DFT results

WC [P-6m2], vacancy-mediated migration of manganese, on C's site, paired with a vacancy of C / r²SCAN (remark: this method missed its lab check) / activation energy of diffusion at a fixed vacancy concentration 3.33 eV
the gas-phase ion-pair formation e⁻ + BCl3(NHMe2) → BCl2(NHMe2)⁺ + Cl⁻ + e⁻ / r²SCAN-D4//ωB97X-D3(BJ) (remark: not checked against measurements) / thermochemical threshold energy at 0 K 6.59 eV
dissociation of gaseous SiH₂Br₂⁺ into SiH₂Br and Br⁺ / ωB97M-V//ωB97X-D3(BJ) (remark: not checked against measurements) / dissociation energy at 0 K 5.32 eV
Te–Xe pair (neutral atoms, isolated), lowest electronic state found, relative to the separate atoms / scalar-relativistic LDA (remark: not checked against measurements) / interaction energy (1.4 Å apart) 72.69 eV / interaction energy (1.5 Å apart) 50.77 eV / interaction energy (1.6 Å apart) 35.21 eV / interaction energy (1.8 Å apart) 16.36 eV / interaction energy (2 Å apart) 7.113 eV / interaction energy (2.2 Å apart) 2.779 eV
SiH2Cl2 adsorbed on amorphous Si3N4 with 4.3 NH2 and 4.3 NH per nm², coverage 0.86 per nm², intact / rev-vdW-DF2//r²SCAN+rVV10 (remark: not checked against measurements; one small patch, and a learned potential made the glass; the surface is metastable, as it has a lower form) / adsorption energy (negative if bound) -0.84 eV
Cu [Fm-3m], Be on Cu's site at the top of the slip by 1/6[11-2] on (111) / r²SCAN / distance from Be to its nearest atom (on the site nearest the fault plane) 2.422 Å / Bader charge of Be (far from the fault) 1.26 e / distance from Be to its nearest atom (far from the fault) 2.494 Å / relaxation volume (far from the fault) -2.8 Å³
product-side complex on the gas-phase ligand-exchange pathway from HfI₄ + Al(CH₃)₃ to Hf(CH₃)I₃ + Al(CH₃)₂I, singlet / ωB97X-D3(BJ) / Hf-I distance (bond that the reaction breaks) 2.87 Å / Hf-I Mayer bond order (bond that the reaction breaks) 0.67 / Al-C distance (bond that the reaction breaks) 4.42 Å / Al-C Mayer bond order (bond that the reaction breaks) 0.00 / Hf-C distance (bond that the reaction forms) 2.16 Å / Hf-C Mayer bond order (bond that the reaction forms) 1.22
B2 ReTi / GGA-PBEsol / lattice constant a 3.084 Å [lab value: a = 3.118 Å (diffraction)]